Simulation summary

1. SrMgPdGe2 (I-4m2), In substituting for Pd, 1 in 5: HSE12 density of electronic states g(E) within roughly 0.4 eV on either side of the Fermi level 0.206 states/eV per atom
2. Ag1 In4 La5 (No. 123): PBEsol density of electronic states g(E) within roughly 0.2 eV on either side of the Fermi level 0.903 states/eV per atom, Voigt–Reuss–Hill shear modulus 18.15 GPa, Young's modulus E in the Hill approximation 48.56 GPa, C11 59.60 GPa, C12 37.58 GPa, C13 54.27 GPa
3. Fe1 Pt4(10-11) surface (No. 166), 9.4-Å-thick slab: PBEsol surface energy γ 2.2 J m-2
4. C2 Mo3 Si1 (No. 194), rhenium atom occupying a molybdenum lattice site (6-fold site), site fraction 1/24: PBEsol substitution energy 1.6 eV
5. La1 O3 Y1 (No. 187), neutral missing oxygen atom, 30-atom simulation cell, with respect to the elemental phases: MS-PBEl (remark: doubtful: it includes the strain energy of another functional's geometry) formation energy E_f 6.1 eV
6. Br2 Cl3 In1 K4 (No. 12): PET-OMAD-S (machine-learned potential) mixing enthalpy with respect to I4/m K4InBr5 and I4/m K4InCl5 5.512 meV atom⁻¹
7. Ge2 Ru3 Sc3 Si1 (No. 189), neutral hydrogen interstitial defect, 27-atom simulation cell, with respect to the elemental phases: HSE06 (remark: doubtful: it includes the strain energy of another functional's geometry) formation energy E_f 0.2 eV
8. Re1 S4 Se2 W2 (No. 8), two-dimensional structure, 1-layer-thick film: SG4 (remark: doubtful) work function φ 3.9 eV
9. S5 Sc5 Si1(100) surface (No. 12), 11.0-Å-thick slab: HSE06 (remark: doubtful: it includes the strain energy of another functional's geometry) surface energy γ 1.6 J m-2
10. Ho1 Mg1 Sn1 (No. 139): r²SCAN density of electronic states g(E) within roughly 0.2 eV on either side of the Fermi level 1.388 states/eV per atom, spin polarisation in the vicinity of the Fermi level -77.18 %, largest atomic spin magnetic moment 3.920 Bohr magnetons; vs experiment: ordered moment = 9.86 μB (for Ho, 2 K, neutron powder diffraction)
11. NbTi2Te6 (C2/m), sheet, 1 layer: r2SCAN+D3(BJ) mean NN distance 2.771 Å, distance between the outermost atomic planes 3.549 Å, a-axis lattice constant 3.737 Å, b 19.40 Å
12. tetragonal BaTiO3 (P4mm), W substituting for Ti, 1 in 8: r2SCAN+D3(BJ) substitution energy 3.7 eV
13. S1 Se7 Sn3 Ta1 (No. 6), bismuth atom occupying a selenium lattice site (site 7 of 7), 7.14% Bi doping: optB88-vdW density of electronic states g(E) within roughly 0.4 eV on either side of the Fermi level 0.225 states/eV per atom
14. Fe4 Hf5 Mn1(101) surface (No. 123), 12.2-Å-thick slab: PET-OMat-S (machine-learned potential) surface energy γ 2.5 J m-2
15. Ba4 Bi4 Mg1 Zn1 (No. 23): PBEsol me* 0.38 m₀
16. Hf1 Si2 (No. 15), zinc atom occupying a hafnium lattice site, site fraction 1/10: r2SCAN+SOC density of electronic states g(E) within roughly 0.4 eV on either side of the Fermi level 0.211 states/eV per atom